{"formula": "monoclinic ZnB2O4 (zinc metaborate)", "sg": "Pc, no. 7", "xc": "r2SCAN+rVV10", "shear modulus [GPa]": 107, "elastic modulus (E) [GPa]": 271}
{"formula": "cubic Ti3PtN", "sg": "Pm-3m, no. 221", "xc": "r2SCAN", "shear modulus [GPa]": 112, "elastic modulus (E) [GPa]": 287}
{"formula": "tetragonal lutetium digermanate", "xc": "HSE06", "V/N [Å³ per atom]": 12.7, "experimental value": "volume = 12.57 Å³/atom (diffraction)"}
{"formula": "trigonal Mn(OH)F", "sg": "P-3m1, no. 164", "xc": "r2SCAN+U+rVV10", "sliding barrier ΔE_slide [meV Å⁻²]": 11.63, "interlayer sliding barrier (at the harder gap if there are two) [meV Å⁻²]": 13.38}
{"formula": "Li6InN3", "sg": "C2/m", "xc": "G0W0 with spin-orbit coupling", "calculated band gap [eV]": 3.01}
{"formula": "hexagonal ScAl3C3", "sg": "P63/mmc, no. 194", "xc": "r2SCAN", "shear modulus [GPa]": 151, "elastic modulus (E) [GPa]": 352}
{"formula": "tetragonal Cs2Ba4CuZn4Si29", "sg": "I-4, no. 82", "case": "(110) slab", "xc": "r2SCAN", "surface energy [J/m^2]": 0.96}
{"formula": "tetragonal V2O5 (vanadia)", "sg": "P42/mbc, no. 135", "xc": "r2SCAN+U", "calculated density [g/cc]": 2.94, "E_hull (compound itself excluded from the hull) [meV atom⁻¹]": 22, "experimental value": "V2O5 (rhombic, Pmmn): density = 3.357 g/cm³ (291 K)"}
{"formula": "hexagonal Mo2N (dimolybdenum nitride)", "sg": "P63/mmc, no. 194", "xc": "r2SCAN", "calculated band gap [eV]": 0.00, "experimental value": "Mo2N (phase not stated): band gap = 0 eV (a metal, no gap)"}
{"formula": "Li2HfZrCo2Si2", "sg": "P-4m2", "xc": "r2SCAN", "formation enthalpy [eV atom⁻¹]": -0.54}
{"formula": "triclinic Ni8CrGe7Te8O48", "sg": "P1, no. 1", "xc": "r2SCAN+U", "bulk modulus [GPa]": 162}
{"formula": "Cs2YCuP2", "sg": "P-4m2", "xc": "HSE06", "calculated band gap [eV]": 1.90}
{"formula": "orthorhombic Sm3Pd3Ga8", "sg": "Immm, no. 71", "xc": "r2SCAN", "bulk modulus [GPa]": 100}
{"formula": "orthorhombic Y2PaRu", "sg": "Pnma, no. 62", "xc": "r2SCAN", "bulk modulus [GPa]": 60}
{"formula": "hexagonal LuNb4O8", "sg": "P-6m2, no. 187", "xc": "r2SCAN", "formation enthalpy [eV atom⁻¹]": -2.87}
{"formula": "cubic PtCu3Be4", "sg": "Im-3m, no. 229", "xc": "r2SCAN", "formation enthalpy [eV atom⁻¹]": -0.27}